compound & space group & system & experimental value & functional & remark & computed band gap [eV] \\
\hline
HfTa$_2$W$_8$ & C2/m & uniaxial strain ∥ [001]: +1.5% & - & HSEsol & - & 0.0 \\
Rb2MgMnF6 & Fm-3m & no spin & - & MS2 & - & 0.0 \\
Cs$_2$Cd$_2$AsBi & P4mm & - & - & r²SCAN & - & 0.0 \\
Sc$_4$InB$_2$N$_7$ & R$\bar{3}$m & at 4.5 gigapascals & - & PBEsol & - & 0.0 \\
C12H8AgN5O3 & C2 & - & - & DD-r2SCANH & - & 5.2 \\
PbSnTe$_2$ & C2/m & - & - & HSE06 & - & 0.7 \\
NaAc2RuSe6 & Fm-3m & - & - & HSE06 & not the ground state & 0.0 \\
CaLaFe4Si4 & P4/mmm & - & - & PBEsol+DMFT & - & 0.0 \\
ordered Mg$_{0.4}$Zn$_{0.6}$S$_{0.4}$Se$_{0.6}$ & Imm2 & (010) biaxial strain, ε = -1% & - & DD-r2SCANH+SOC & - & 3.6 \\
Ba$_2$PbO$_2$S$_2$ & P2$_1$/m & keeping the Ba$_2$GeO$_2$S$_2$ lattice & - & GW (G0W0 from r2SCAN) & - & 2.2 \\
InAl$_2$P$_2$As & P3m1 & keeping the GaAl$_2$P$_2$As lattice & - & B3PW91 & - & 1.7 \\
CuAu-type CuInS$_2$ & - & uniaxial strain ∥ [110]: -0.5% & unstrained CuInS2 (I-42d): band gap = 1.53 eV (bulk) & r2SCAN0 & - & 2.1 \\
Pd$_6$MnNiS$_8$ & P2/m & uniaxial strain ∥ [100]: +1% & - & HSE06 & - & 0.0 \\
LiCd$_2$GaS$_4$ & I$\bar{4}$ & (001) biaxial strain, ε = +3% & - & HSE06 & - & 2.8 \\
InAl$_5$As$_5$Sb & Cm & uniaxial strain ∥ [010]: +1.6% & - & B1WC & - & 1.8 \\
C$_7$H$_4$I$_2$Se & P2$_1$/m & - & - & r2SCAN+D3(BJ)-ATM & - & 0.8 \\
ZnSiSb$_2$ & Pna2$_1$ & - & - & PBEsol & - & 0.3 \\
InGa$_3$Al$_2$N$_6$ & C222 & (001) biaxial strain, ε = -1% & - & GW (G0W0 from PBEsol) & - & 3.0 \\
RhInCu$_2$ & Pmm2 & - & - & r²SCAN & - & 0.0 \\
Mg$_8$TiSi$_3$O$_{16}$ & Pm & - & - & evGW0@r2SCAN & - & 8.4 \\
TaSb & P2$_1$3 & - & - & HSE06 & - & 0.0 \\
ordered Ge$_{0.75}$Si$_{0.25}$C & P$\bar{6}$m2 & uniaxial strain ∥ [11$\bar{2}$0]: +2%, transverse dimensions constant & - & GW (G0W0 from r2SCAN) & - & 2.1 \\
Ag$_3$PS$_4$ & I$\bar{4}$2m & - & Ag3PS4 (Pmn21): optical gap = 2.43 eV (at room temperature, by diffuse reflectance) & HSE06 & - & 2.2 \\
AgSnTlS3 & Cmcm & -1.6% biaxial strain in the (001) plane & - & r²SCAN & - & 0.6 \\